Calculated properties

Calculations on Sr2Co2O5 [P4/mmm] with DFT (PBEsol) yield a total magnetic moment per atom of 0.36 μB/atom. With OFR2, we obtain for K2PdS2 [Pbam] an electron effective mass of 0.82 mₑ. With N12, we obtain for Zr4MoCN4 [Imm2] a DOS near EF (about ±0.2 eV) of 0.384 states/eV per atom. Calculations on Mn2SeTe [Pmmn] with WC (remark: not the ground state; doubtful: it includes the strain energy of another functional's geometry) yield a ΔEf of 0.00 eV/atom. With rVV10, we obtain for Bi3S4 [R-3m] a lattice parameter a of 4.245 Å, a unit-cell edge length c of 36.50 Å, a ρ_calc of 6.603 g/cm³ and a nearest-neighbor distance averaged over all atoms of 2.830 Å. With HSE06+D3(BJ), we obtain for La2CCl2 [P-3m1] a calculated minimum direct energy gap of 1.049 eV and an orientationally averaged effective hole mass (harmonic average) of 1.963 mₑ. Calculations on CdGeP2 chalcopyrite (biaxially strained by +2.4% in the (110) plane, cell otherwise fixed) with DD-r2SCANH yield a calculated electronic band gap of 1.28 eV. In the lab, unstrained CdGeP2 (I-42d) shows a band gap of 1.7 eV (single crystal, absorption edge and electroreflectance). Calculations on TiAu4 [I4/m] (biaxial ε∥ = +1%, (001) plane) with HSE06 hybrid DFT (remark: doubtful: the average over energy may be far from the value at the Fermi level itself, and can even change the other way) yield a DOS near EF (about ±0.2 eV) of 0.292 states/eV per atom. With HSE06 hybrid DFT, we obtain for CdMgSe2 [Pmmn] (remark: doubtful) a strong-absorption onset (α = 10 μm⁻¹) of 2.426 eV and a k (589 nm) of 0.268. Calculations on orthorhombic PdSn with r2SCAN meta-GGA yield a V/N of 19.5 Å^3/atom. As measured, it has a volume of 18.74 Å³/atom (diffraction). Calculations on rock-salt KH with PET-OMat-S (machine-learned potential) yield a compression modulus of 13 GPa. In experiments on it, the bulk modulus is 15.6 GPa (powder, high-pressure X-ray diffraction). With optPBE-vdW, we obtain for PtNb2S6 [C2/m] (pressurized to 2 GPa) a DOS near EF (about ±0.2 eV) of 0.175 states/eV per atom.